First-principles data

[DFT-LDA] trigonal GeSSe [P3m1] (remark: without LO-TO splitting): ω_max(Γ) = 354 1/cm
[SevenNet-0+D3(BJ) (machine-learned potential)] rhombohedral NaLiBi2O6 [R32] (remark: without LO-TO splitting): ω_max(Γ) = 617 1/cm
[SevenNet-l3i5 (machine-learned potential)] tetragonal Pb2ZrHfO6 [P4mm] (remark: without LO-TO splitting): ω_max(Γ) = 716 1/cm
[DFT (PBE)] tetragonal barium peroxide [I4/mmm] (remark: without LO-TO splitting): ω_max(Γ) = 875 1/cm [expt.: highest zone-centre phonon 843 cm⁻¹ (powder, Raman)]
[DFT (PBEsol)] hexagonal VAl [P-6m2], lattice parameters set to TiAl values (remark: without LO-TO splitting): ω_max(Γ) = 270 1/cm
[PET-MAD-S 1.6 (machine-learned potential)] trigonal InGa2P2As [P3m1], at p = 4 GPa (remark: without LO-TO splitting): ω_max(Γ) = 377 1/cm
[DFT (PBEsol)] SiO2 [Fd-3m], +0.5% biaxial strain in the (111) plane (remark: without LO-TO splitting): ω_max(Γ) = 1175 1/cm [expt.: unstrained SiO2 (P42/mnm): highest zone-centre phonon 966.2 cm⁻¹ (Raman)]
[AM05] cubic titanium carbide (remark: without LO-TO splitting): ω_max(Γ) = 547 1/cm
[PET-MAD-S 1.6 (machine-learned potential)] trigonal Ca2MgF6 [P-3m1] (remark: without LO-TO splitting): ω_max(Γ) = 472 1/cm
[DFT (PBE)] cubic NaKO [F-43m] (remark: without LO-TO splitting): ω_max(Γ) = 244 1/cm
[PET-OMat-S (machine-learned potential)] Ba2ZrMnO6 [P4/mmm] (remark: without LO-TO splitting): ω_max(Γ) = 627 1/cm
[vdW-DF-C09] 3R-molybdenum disulphide, at p = 2 GPa (remark: without LO-TO splitting): ω_max(Γ) = 466 1/cm [expt.: MoS2 (P63/mmc) at ambient pressure: highest zone-centre phonon 470 cm⁻¹ (300 K, infrared reflectivity)]